DFT results

Formula	Space group	Functional	Result	experimental value
Cr3MnB2	Fmm2	DFT (r2SCAN)	formation energy -0.23 eV/atom	-
LaAuAl₃	I4mm	DFT (r2SCAN)	mass density 6.64 g/cm3; E_compound − E_competing phases -49 meV atom⁻¹; energy of cohesion 4.35 eV/atom; total DOS at the Fermi energy 0.24 per eV per atom	-
manganese phosphorus trisulfide	C2/m	DFT (r2SCAN)	calculated electronic band gap 2.00 eV	band gap 3.0 eV (monoclinic)
K₂LiCoCl₆	C2/m	r2SCAN+rVV10	magnetic moment per atom 0.00 μB per atom	-
CsNbI₃	P6₃/mmc	a test of r2SCAN+rVV10's magnetic order (no splitting calculated)	average altermagnetic splitting ⟨ΔE⟩ from HSE06 0.000 eV	-
LiFeSiO₄	Pc	r2SCAN+U	magnetic moment per atom 0.00 μB per atom	-
TlRa₂PaO₆	P6₃mc	DFT (r2SCAN)	V/N 18.4 A^3/atom	-
Cr2VS4	Cm	DFT (r2SCAN)	V/N 16.5 A^3/atom	-
CsLa₄Sb₃SeS	R3m	hybrid DFT (HSE06)	V/N 35.0 A^3/atom	-
NaO3	Imm2	r2SCAN+rVV10	shear modulus 13 GPa; E 35 GPa	-
Sr2Fe2O5	Pmc21	DFT (r2SCAN)	magnetic moment per atom 0.00 μB per atom	-
Cs₃Co₄O₈	P2	r2SCAN+U	mass density 4.47 g/cm3	-
Sm4Mg13Ni4Cd3	Immm	DFT (r2SCAN)	mass density 4.83 g/cm3; E_compound − E_competing phases 37 meV atom⁻¹; total DOS at the Fermi energy 0.57 per eV per atom	-
TiNb₃WC₅	R3m	DFT (PBE)	calculated electronic band gap 0.00 eV	-
CuFe₃O₆	Pc	DFT (r2SCAN)	mass density 5.53 g/cm3; E_compound − E_competing phases 20 meV atom⁻¹; energy of cohesion 4.90 eV/atom	-
LiCa3RuO6	R-3c	r2SCAN with spin-orbit coupling in second variation	orbital contribution μL to the moment of the most magnetic atom in r²SCAN -0.017 Bohr magnetons	-
MnH2	Fm-3m	r2SCANh	mass density 4.56 g/cm3	-
URuGe	Pnma	DFT (r2SCAN)	formation energy -0.54 eV/atom	-
NaMnInS₃	P6₃mc	DFT (r2SCAN)	mass density 3.79 g/cm3; E_compound − E_competing phases 8 meV atom⁻¹; energy of cohesion 3.70 eV/atom	-
Sr₃Fe₂AlO₈	Pmmm	hybrid DFT (HSE06)	HSE06 band gap 0.00 eV	-
CaLa₂Te₄	I4̄2d	r2SCAN+rVV10	formation energy -1.88 eV/atom	-
Ba₂LaGaTe₅	Cmc2₁	hybrid DFT (HSE06)	calculated minimum direct band gap 1.03 eV	-
La₂MoO₆	Ccce	DFT (PBE)	calculated minimum direct band gap 2.87 eV	La2MoO6 (I-42m): band gap 3.65 eV (powder, absorption edge from reflection spectrum)
CaHf₂N₂Se₂	R3̄m	DFT (PBE)	formation energy -1.64 eV/atom	-